First-principles data

According to DFT (r2SCAN), tetragonal AsHfSi in I4/mmm has a formation energy of -0.69 eV/atom.
According to DFT (r2SCAN), orthorhombic Ir2Zr in Pnma has a density of 16.18 g/cm^3, a cohesion energy of 7.43 eV/atom and an electronic density of states at the Fermi level N(EF) of 0.573 per eV per atom.
At the G₀W₀@r²SCAN level, cubic Cl6Cs2LiLu in Fm-3m shows a computed direct–fundamental quasiparticle gap difference (G₀W₀, electron–hole interaction neglected) of 0.00 eV.
According to VASP (PBE, rigid bands), CN|Ge1Si1|Br at −2.5% strain with 20×10¹² holes per cm² has a Stark shift of Eg of 54 meV.
At the DFT (r2SCAN) level, orthorhombic STeY in Cmce shows a volume of 27.2 Å3/atom.
At the DFT (r2SCAN) level, orthorhombic MgN2Si shows a computed Eg^dir of 5.18 eV. In experiments on MgN2Si (Pna21), the smallest direct gap is 6.35 eV (film, optical transmittance).
At the DFT (r2SCAN) level, orthorhombic AlP3Sr3 in Pnma shows a volume of 26.4 Å3/atom.
At the r²SCAN+rVV10 level, cubic In3S4Ta in I-43m shows a density of 5.04 g/cm^3, an energy relative to the most stable decomposition products of 217 meV/atom and a cohesion energy of 4.22 eV/atom.
At the DFT (r2SCAN) level, a neutral vacancy on the oxygen sublattice in tetragonal BaCuLaO4 in I4mm shows a change in total supercell magnetisation on introducing a vacancy of 0.00 μ_B.
According to DFT (r2SCAN), monoclinic Ga2O8TeZr in P2 has a formation energy of -2.13 eV/atom.
At the r²SCAN+rVV10 level, K2HgO2 in I4/mmm shows a volume of 20.6 Å3/atom. Experimentally, it has a volume of 21.42 Å³/atom (diffraction).
At the DFT (PBE) level, the (111) facet of Heusler Au2InLa shows an E_surf of 0.81 J/m².
At the r²SCAN+rVV10 level, Cu2ZnSiS4 in Pnma shows a density of 4.00 g/cm^3 and a cohesion energy of 4.03 eV/atom. When Cu2ZnSiS4 (orthorhombic wurtz-stannite, Pmn21) is measured, the density is 3.97 g/cm³ (calculated from X-ray cell).
At the DFT (r2SCAN) level, tetragonal NbO4Sc in I41/a shows a volume of 11.9 Å3/atom.
According to VASP (r²SCAN) with the Fermi model, 20 nm of Si with 1×10²⁰ cm⁻³ P on 1×10¹⁸ cm⁻³ B, after 3 s at 1000 °C has a dopant drive-in of 14.1 nm, a R_sheet of 481 Ω/sq, a junction abruptness of 2.00 nm/decade and an active dopant concentration at the surface of 8.71 10¹⁹ cm⁻³.
According to DFT (PBEsol), tetragonal BaCaH6Li2 in P4/mmm has a density of 3.06 g/cm^3.
According to DFT (PBE), tetragonal B2BaIr2 in I4/mmm has a magnetization M of 0.00 μB per atom.
According to PBEsol ΔSCF estimate, scaled to measurement, SrIBr in Pnma has an estimated position of the lowest-energy 4f–5d absorption of trivalent cerium of 4.04 eV.
At the DFT (r2SCAN) level, monoclinic Cu3Mg2O6Sb in C2/m shows a formation energy of -1.70 eV/atom.
At the DFT (r2SCAN) level, V3Zn2Ga2Al5 in P4mm shows a formation energy of -0.27 eV/atom.
According to hybrid DFT (HSE06), rhombohedral GeTe has a computed Eg^dir of 0.96 eV.
According to G₀W₀@r²SCAN, tetragonal GaNdO4Sr in I4mm (remark: 4f levels left out) has a lowest direct QP gap from one-shot GW starting from r2SCAN of 6.03 eV and an Eg,dir − Eg (G0W0 on r2SCAN) of 0.32 eV.
At the DFT (r2SCAN) level, LaPtCuPb2 in P4/nmm shows a magnetization M of 0.00 μB per atom.
According to PBE hop and exchange barriers with kinetic Monte Carlo, the Rh epilayer grown at 0.1 monolayers/s on a (100)-oriented Rh substrate at 535 K has an atoms incorporated in the seed via site exchange of 0.0 %.
At the DFT (r2SCAN) level, the (411) surface of Th3P4 in I-43d (remark: may be polar) shows an E_surf of 1.34 J/m².
At the r²SCAN+rVV10 level, the (111) facet of cubic AlAu2Hf in Fm-3m shows a WF of 4.66 eV.
According to r²SCAN+rVV10, the (001) surface of KPbOF in P4/nmm has a semilocal IP of 4.89 eV and an electron affinity at the semilocal level of 1.61 eV.
According to r²SCAN+rVV10, cubic GePtTh in F-43m has a formation energy of -1.05 eV/atom.
At the DFT (PBEsol) level, hexagonal LaRh in P63/mmc shows a volume of 23.9 Å3/atom.
At the r²SCAN+rVV10 level, orthorhombic AlLiTe4Zn2 in Pnma shows a formation energy of -0.64 eV/atom.
According to r²SCAN+rVV10, the (10-11) surface of ScOF in R-3m has an E_surf of 0.93 J/m².
According to DFT (PBEsol), Ga3InAs4 subjected to a strain of +0.8% has a formation energy relative to the binaries of 17.3 meV/atom.